{"formula": "B20 MnSi", "sg": "No. 198", "case": "+1.6% axial strain in the [111] direction", "xc": "PET-OMat-S (machine-learned potential)", "volume [Å³/atom]": 12, "observed": "unstrained MnSi (P213): volume = 11.82 Å³/atom (diffraction)"}
{"formula": "tetragonal NiMn", "sg": "No. 123", "case": "-0.75% axial strain in the [001] direction", "xc": "MEAM (force field)", "volume [Å³/atom]": 12, "observed": "unstrained NiMn (P4/mmm): volume = 11.89 Å³/atom (diffraction)"}
{"formula": "monoclinic PtPdGeSi", "sg": "No. 6", "xc": "r2SCAN", "volume [Å³/atom]": 16}
{"formula": "tetragonal ZrTaF6", "sg": "No. 139", "xc": "PBEsol", "volume [Å³/atom]": 18}
{"formula": "orthorhombic HfMoP2", "sg": "No. 44", "xc": "PET-OMat-S (machine-learned potential)", "volume [Å³/atom]": 16}
{"formula": "hexagonal Mg2Ni", "sg": "No. 180", "case": "-0.75% (10-10) biaxial strain", "xc": "MACE-MPA-0 (machine-learned potential)", "volume [Å³/atom]": 17, "observed": "unstrained Mg2Ni (P6222): volume = 17.17 Å³/atom (diffraction)"}
{"formula": "Ag6Cr2O8BrCl", "sg": "P4mm", "xc": "LDA", "volume [Å³/atom]": 15}
{"formula": "monoclinic CaLa2TiO6", "sg": "No. 14", "case": "+0.75% axial strain in the [010] direction", "xc": "PBEsol", "volume [Å³/atom]": 13}
{"formula": "cubic InBaH3", "sg": "No. 221", "xc": "LDA", "volume [Å³/atom]": 15}
{"formula": "Ru4PbSi3", "sg": "R3", "xc": "PBEsol", "volume [Å³/atom]": 14}
{"formula": "tetragonal rutile SnO2", "case": "-1.2% (110) biaxial strain", "xc": "r2SCAN+D3(BJ)", "volume [Å³/atom]": 12, "observed": "unstrained SnO2 (P42/mnm): volume = 11.91 Å³/atom (diffraction)"}
{"formula": "In2GaAl3N6", "sg": "Cm", "case": "+1.5% biaxial strain in the (001) plane", "xc": "PET-MAD-S 1.6 (machine-learned potential)", "volume [Å³/atom]": 12}
{"formula": "rhombohedral AuCuSn2", "sg": "No. 148", "case": "-1% (0001) biaxial strain", "xc": "PET-MAD-S 1.6 (machine-learned potential)", "volume [Å³/atom]": 21}
{"formula": "cubic Ag2SnBr6", "sg": "No. 225", "xc": "PET-OMAD-S (machine-learned potential)", "volume [Å³/atom]": 29}
{"formula": "trigonal InGaNAs", "sg": "No. 156", "xc": "r2SCAN+rVV10", "volume [Å³/atom]": 19}
{"formula": "tetragonal ordered Al0.5Ga0.5N", "sg": "No. 123", "xc": "PBE+D3(BJ)", "volume [Å³/atom]": 9}